Calculations on Ag3In3Te4I4 in P-4 with r2SCAN+rVV10 yield a D$_{calc}$ of 5.51 g/cm^3, an E$_{hull}$ (compound itself excluded from the hull) of 1 meV atom⁻¹ and an E$_{coh}$ per atom of 2.78 eV per atom. Calculations on KHS in R3m with HSE06 yield a calculated band gap of 4.49 eV. With PBEsol, quasi-harmonic to first order, we obtain for Zr$_{5}$CSb$_{3}$ in P6$_{3}$/mcm an average α$_{L}$ (PBEsol, 300–1000 K) of 9.7 ppm/K, an α$_{L}$ (directional mean, 300 K, PBEsol) of 9.2 ppm/K, a thermodynamic Gruneisen parameter γ$_{th}$ from PBEsol at T = 300 K of 1.73 and an α$_{V}$ B$_{T}$ (300 K, PBEsol) of 3.45 MPa/K. Calculations on Cs2Pb2Si4O11 in C2/m with r2SCAN, of the electrons alone, at long wavelengths yield a real part of the refractive index of 1.683 and an optical birefringence of 0.052. With r2SCAN, we obtain for NaReN$_{2}$ in R3m a D$_{calc}$ of 9.38 g/cm^3, an E$_{hull}$ (compound itself excluded from the hull) of 10 meV atom⁻¹ and an E$_{coh}$ per atom of 5.03 eV per atom. With r2SCAN, we obtain for PrNi$_{2}$Ge$_{2}$ in I4/mmm a formation enthalpy of -0.71 eV per atom. Calculations on β-barium tetraborate with r2SCAN+rVV10 yield a D$_{calc}$ of 4.59 g/cm^3, an E$_{hull}$ (compound itself excluded from the hull) of -39 meV atom⁻¹ and an E$_{coh}$ per atom of 6.82 eV per atom. Experiment gives BaB4O7 (monoclinic, P21/c) a density of 3.57 g/cm³ (single crystal). With GW (G0W0@r2SCAN), we obtain for LiCaYN$_{2}$ in P3m1 a calculated band gap of 3.77 eV. With HSE06, we obtain for RbNaSiO$_{3}$ in P2$_{1}$ a calculated band gap of 5.69 eV. Calculations on rocksalt potassium bromide with r2SCAN+rVV10 yield a calculated E$_{g}$^dir of 5.05 eV. Experiment gives KBr (Fm-3m) a band gap of 7.4 eV (rock salt, mostly low-temperature values). With r2SCAN+rVV10, we obtain for Ba3Sn4F2 in I4/mmm a net spin moment of 0.00 μ_B/atom. Calculations on defect chalcopyrite mercury gallium selenide with r2SCAN+rVV10 yield a min ω$_{opt}$(Γ) of 49 cm^-1, a top of the phonon spectrum at Γ with the LO–TO correction applied of 274 cm^-1 and a dielectric factor 1/ε∞ − 1/ε0 in the Fröhlich coupling of 0.0502. With LDA, we obtain for ScAl2 in I41/amd a D$_{calc}$ of 3.18 g/cm^3 and a total density of states (TDOS) at E$_{F}$ of 0.67 per eV per atom. In the lab, ScAl2 (Fd-3m) shows a density of 3.017 g/cm³ (X-ray density). Calculations on HfTaPb$_{5}$Te in P4/nmm (wavelength: 633, thickness: 10) with r2SCAN+rVV10, for the best-conducting or the mean polarisation yield a lowest plasmon energy (best-conducting or mean polarization) of 14.65 eV. Calculations on Ti3O5 in C2/m with r2SCAN+rVV10 yield a cell volume per atom of 11.2 Å³ per atom. When Ti3O5 (Cmcm) is measured, the volume is 10.77 Å³/atom (diffraction). With HSE06, we obtain for LiScMg$_{2}$Sn$_{2}$ in P$\bar{4}$m2 a calculated band gap of 0.69 eV.